First-principles data

tetragonal Fe₂MnGe(100) (P4/mmm, No. 123), FeMn termination above FeGe and, on the other side, FeGe termination above FeMn | r2SCAN meta-GGA | average surface energy of the two slab faces: 1.93 J/m2 | average isotropic surface stress (positive = tensile): 1.1 N/m
baddeleyite (ZrO₂), (Nb_Zr–Ca_Zr) defect complex | HSE06 hybrid DFT (remark: the host may rearrange around Ca_Zr–Nb_Zr(+1); shallow levels aren't counted) | most positive stable charge state: 1 e
monoclinic LiLa₂IrO₆(011) (P2₁/c, No. 14), 2 Li termination above O, from the bulk band edges | HSE06 hybrid DFT | ionization potential (IP): 4.33 eV
hexagonal NbAu₂(101̄0) (P6/mmm, No. 191), Au termination above Nb | r2SCAN meta-GGA | Au surface-atom displacement along the outward normal, referenced to the slab center: 0.04 angstrom
In2Se3 (P-3m1) | r2SCAN+rVV10 | mean atomic volume: 25.9 Å3/atom; vs expt.: In2Se3 (R-3m): volume = 27.85 Å³/atom (diffraction)
triclinic BiZn₂VO₆ (P1̄, No. 2), point defect Va_O, Wyckoff 2i, at 0.44 0.62 0.19 in direct coordinates | HSE06 hybrid DFT | E(+1/+2) - E_VBM: 2.50 eV | E_CBM - E(+1/+2): 1.55 eV
wurtzite GaN, (Mg_Ga–Cd_Ga) defect complex | HSE06 hybrid DFT | pairing energy (Cd_Ga[0] + Mg_Ga[0] → (Cd_Ga–Mg_Ga)[0], positive if bound): 0.40 eV | pairing energy (Cd_Ga[0] + Mg_Ga[-1] → (Cd_Ga–Mg_Ga)[-1], positive if bound): 0.17 eV | pairing energy (Cd_Ga[-1] + Mg_Ga[-1] → (Cd_Ga–Mg_Ga)[-2], positive if bound): -0.50 eV
Cd₀.₆₂₅Zn₀.₃₇₅GeP₂ (I4̄2d, No. 122), randomly substituted solid solution | r2SCAN meta-GGA | mean atomic volume: 21.5 Å3/atom
zinc-blende AlAs (F-43m), O on As's site | DD-RSH-CAM | emission linewidth at 300 K for electron capture by the +1 charge state: 0.46 eV
tetragonal MgSnP₂ (I4̄2d, No. 122), point defect C_P | r2SCAN with HSE06 band edges (remark: further charges may be stable) | acceptor ionization energy (-1/0): 0.34 eV | E_CBM - E(-1/0): 1.76 eV
orthorhombic In₂TiO₅(001) (Pnma, No. 62), O termination above O and Ti, from the bulk band edges | r2SCAN meta-GGA | ionization potential (IP): 7.81 eV
tetragonal IrGa₃(111) (P4₂/mnm, No. 136), Ga termination above half a plane of Ga and 2 Ga, from the bulk band edges | r2SCAN meta-GGA | ionization potential (IP): 4.48 eV
NiNb3S6 (P6322), neutral Ni vacancy, Ni-rich | r2SCAN meta-GGA | formation energy E_f: 0.96 eV
TiAl0.5Ga0.5 (P4/mmm), random alloy | r2SCAN meta-GGA | formation enthalpy: -0.49 eV atom⁻¹
tetragonal KNaLaNbO₅ (P4/nmm, No. 129), point defect Ba_K, at the defect's most favorable μ limit | r2SCAN with HSE06 band edges (remark: further charges may be stable) | formation energy with the Fermi level at midgap: -1.06 eV
tetragonal Cu₃Si(101) (I4/mmm, No. 139), Cu termination above Si, Cu and Cu | r2SCAN meta-GGA | vacuum work function: 4.49 eV
monoclinic LiDyP₄O₁₂(001) (C2/c, No. 15), O termination above 2 O | r2SCAN meta-GGA | γ_surf: 0.78 J/m2
monoclinic HfO₂ (P2₁/c, No. 14), (Ti_Hf–Ca_Hf) defect complex | PBE0 (remark: the host may rearrange around Ca_Hf–Ti_Hf(+1); the host may rearrange around Ca_Hf–Ti_Hf(0)) | E(0/+1) - E_VBM: 0.77 eV
hexagonal YZn₃P₃ (P6₃/mmc, No. 194), neutral point defect Va_P, Wyckoff position 2d (1/3, 2/3, 0.75), P-rich conditions | r2SCAN meta-GGA | formation energy before relaxation: 3.22 eV | Δμ_tot: 1 μB
zinc blende ZnSe, diffusion of interstitial nitrogen, neutral, unpaired electrons: 1 | r2SCAN meta-GGA | migration barrier for 3D diffusion: 1.25 eV
monoclinic LaBiO₄ (C2/c, No. 15), point defect Hᵢ | r2SCAN with HSE06 band edges (remark: further charges may be stable) | E(-1/+1) - E_VBM: 2.27 eV | E_CBM - E(-1/+1): 0.19 eV
triclinic ordered Hf₀.₈₇₅Zr₀.₁₂₅O₂ (P1̄, No. 2), point defect Nb_Hf, Wyckoff 2i, at 0.33 0.09 0.97 in direct coordinates | HSE06 hybrid DFT | E(0/+1) - E_VBM: 3.52 eV | donor ionization energy (0/+1): 2.07 eV | acceptor ionization energy (-1/0): 4.26 eV | E_CBM - E(-1/0): 1.32 eV
hexagonal CsMgBr₃(213̄0) (P6₃/mmc, No. 194), half a plane of Br termination above Br (out of CsBr), Cs (out of CsBr), half a plane of Br and 2 Mg | r2SCAN+rVV10 | γ_surf: 0.24 J/m2
trigonal Sr₃Mg₂Cu₂As₄ (P3̄m1, No. 164), point defect Va_Sr, 2c site (0, 0, 0.27) | r2SCAN with HSE06 band edges | acceptor ionization energy (-1/0): 0.02 eV | E_CBM - E(-1/0): 0.98 eV | E(-2/-1) - E_VBM: 0.06 eV | E_CBM - E(-2/-1): 0.94 eV
B2 AuZn (Pm-3m), (111) surface, ending in half a plane of Au over Zn | r2SCAN meta-GGA | vacuum work function: 4.59 eV
orthorhombic Si₂ON₂ (Cmc2₁, No. 36), point defect Co_Si | HSE06 hybrid DFT | E(0/+1) - E_VBM: 0.00 eV | donor ionization energy (0/+1): 6.58 eV | acceptor ionization energy (-1/0): 1.28 eV | E_CBM - E(-1/0): 5.30 eV | E(-2/-1) - E_VBM: 3.49 eV | E_CBM - E(-2/-1): 3.10 eV
Cu2CdGeSe2S2 (Fmm2), N on S's site, in the growth that favours it most | r2SCAN with HSE06 band edges | charge-state 0 formation energy (E_F at the VB maximum): 3.18 eV | charge-state -1 formation energy (E_F at the VB maximum): 3.23 eV
ZnP2S6 (C2/c), interstitial S | r2SCAN with HSE06 band edges (remark: further charges may be stable) | no-phonon line energy for hole trapping by the defect in charge state -1: 2.27 eV | relaxation energy for hole capture in charge state -1: 0.89 eV | ⟨ħω⟩ (h⁺ capture, initial q = -1): 25 meV | lower bound to the Huang-Rhys S factor for hole capture at a centre in charge state -1: 34.9 | classical hole capture barrier (q = -1): 0.54 eV | emission peak energy for radiative hole capture in charge state -1: 1.38 eV
rhombohedral BiZn₂SbO₆(112̄0) (R3, No. 146), 2 O termination above O and BiZn₂Sb, from the bulk band edges | r2SCAN meta-GGA | ionization potential (IP): 6.78 eV
diamond cubic Si (Fd3̄m, No. 227), (Fᵢ–Zn_Si) defect complex | HSE06 hybrid DFT | pairing energy (p-type limit, E_F = E_v, positive if bound): 1.07 eV | pairing energy (E_F = E_v + E_g/2, positive if bound): 1.45 eV | pairing energy (n-type limit, E_F = E_c, positive if bound): 0.83 eV | pairing energy (neutral defects, positive if bound): 2.14 eV
PKU-5 (Al4B6O15), F on O's site, site 9b at 0.17 0.8 0.9 | r2SCAN with HSE06 band edges | emission bandwidth at 300 K for hole capture by a center of charge -1: 1.11 eV
monoclinic Zn₂P₂S₆ (C2/m, No. 12), point defect Va_S, 8j site at (0.25, 0.33, 0.25) | HSE06 hybrid DFT | E(0/+2) - E_VBM: 0.24 eV | E_CBM - E(0/+2): 2.93 eV